First-principles data

magnesium aluminium oxide in R3m, no. 160, -1.2% strain applied along the [11-20] axis
functional: HSEsol
theoretical band gap: 6.73 eV

Ti3GeO in Cmcm, no. 63, constrained to the Zr3GeO lattice
functional: DFT-r2SCAN
average DOS within approximately ±0.2 eV of the Fermi level: 0.691 states/eV per atom

ordered Hf0.25Ti0.75O2 in Immm, no. 71
functional: DFT-r2SCAN
lattice parameter a: 6.051 Å
cell parameter along the b axis: 6.561 Å
unit-cell parameter c: 6.613 Å
D_calc: 5.694 g/cm3
average nearest-neighbour interatomic distance: 1.962 Å

Fr2Pd2Br3Cl3 in R-3m, no. 166
functional: PBEsol+SOC
remark: doubtful: a missing or small moment may come from starting with too little spin, or none
average DOS within approximately ±0.2 eV of the Fermi level: 0.296 states/eV per atom

TiNbInC in P-3m1, no. 164
functional: DFT-PBEsol
bulk modulus K: 156 GPa

La3Li3Bi4 in I-43d
functional: DFT-r2SCAN
mean atomic volume: 26.9 Å³ per atom

Cd2ZnGe2O7 in P-421m
functional: DFT-r2SCAN
harmonic mean of the directional hole effective masses: 2.990 m₀

Ge3Cl4Br2 in P-3m1, no. 164, constrained to the Sn3Cl4Br2 lattice
functional: LDA (VWN)
theoretical band gap: 1.91 eV

As4S3Te3, sheet, -3% biaxial strain in its plane
functional: DFT-r2SCAN
remark: doubtful
electron affinity χ: 4.96 eV

AlZr5C6 in C2/m, no. 12
functional: PET-MAD-S 1.6 (machine-learned potential)
remark: without LO-TO splitting
maximum zone-center phonon frequency (no LO-TO splitting): 682 cm^-1

TiTaMo4 in Cmmm
functional: PET-OMat-S (machine-learned potential)
bulk modulus K: 215 GPa

Ga4BPAs4 in Imm2, no. 44, (100) plane strained biaxially by +1%
functional: DFT-HSE06
theoretical band gap: 1.03 eV

CaPt2AlSn in P4/nmm
functional: PET-MAD-S 1.6 (machine-learned potential)
isotropic shear modulus μ (Hill approximation): 11.43 GPa
isotropic Young's modulus in the Voigt–Reuss–Hill (VRH) scheme: 32.73 GPa
c11: 103.3 GPa
c12: 61.62 GPa
c13: 99.17 GPa
c33: 130.4 GPa

wolframite-type nickel(II) molybdate
functional: DFT-HSE06
largest local magnetic moment (spin contribution): 1.715 Bohr magnetons
median optical excitation energy: 6.808 eV
lab value: NiMoO4 (C2/m): ordered moment = 1.62 μB (for Ni, 1.5 K, neutron powder diffraction)

Y3Co7Ru2 in R-3m, no. 166
functional: PBEsol+DMFT
max. long-lived d moment (PM state): 0.677 Bohr magnetons
highest instantaneous on-site magnetic moment of the d electrons: 1.558 Bohr magnetons
quasiparticle mass renormalization: 1.796

HgZn5S4Te2 in R3, no. 146
functional: DFT-PBEsol
mean atomic volume: 22.9 Å³ per atom

NiMoF6 in R-3, no. 148
functional: DFT-HSE06
heat of formation: -2.57 eV atom⁻¹

BiGa2FeO6 in R3, on the lattice of BiIn2FeO6
functional: DFT-PBEsol
magnetization M: 0.50 μB/atom

C24H18N6 in P-1, no. 2, (010) plane strained biaxially by +2.4%
functional: rVV10
strain energy Es: 0.558 meV atom⁻¹
avg. in-plane stress (+ = tension): 0.352 GPa

chalcopyrite ZnGeAs2 in I-42d, +3% biaxial strain in the (100) plane, other dimensions held
functional: DFT-r2SCAN
strain energy Es: 18.83 meV atom⁻¹
avg. in-plane stress (+ = tension): 4.168 GPa

CdGePAs in Cc, no. 9
functional: DFT-HSE06
theoretical band gap: 1.09 eV

W2Si3C5 in Imm2, no. 44, -1.5% strain applied along the [010] axis
functional: MACE-MPA-0 (machine-learned potential)
mean atomic volume: 11.5 Å³ per atom

Ti4RuFe3 in I4/mmm, no. 139, I4/mmm-ordered, unlike-pair fraction 50%
functional: PET-OMat-S (machine-learned potential)
heat of formation: -0.49 eV atom⁻¹

YAu in Cmcm, no. 63
functional: PET-OMat-S (machine-learned potential)
isotropic shear modulus μ (Hill approximation): 18.17 GPa
isotropic Young's modulus in the Voigt–Reuss–Hill (VRH) scheme: 50.69 GPa
polycrystalline Poisson's ratio ν (Hill average): 0.395
longitudinal sound velocity vl (polycrystalline): 3.252 km s⁻¹
S-wave velocity of the polycrystalline material: 1.357 km s⁻¹
θD from the mean sound velocity: 158.3 K